DFT results

compound	symmetry	theory	bulk modulus [GPa]	observed
Au2Ca6Si9	Fmm2, #42	r2SCAN meta-GGA	67	-
AlPt2RhFe2	P2/m, #10	r2SCAN meta-GGA	209	-
La5AsSe4	I4/mmm	r2SCAN+rVV10	75	-
NbAs	Pmmn, #59	DFT (PBEsol)	178	NbAs (tetragonal, I41md): bulk modulus = 180 GPa (high-pressure XRD)
Ta9Na8N18	P-31m, #162	r2SCAN meta-GGA	132	-
Ga4GeSb2Te	I-42m, #121	r2SCAN+rVV10	55	-
Zr3CaN4	Pm-3m, #221	r2SCAN meta-GGA	229	-
BeZnSe2	I-42d, #122	r2SCAN meta-GGA	72	-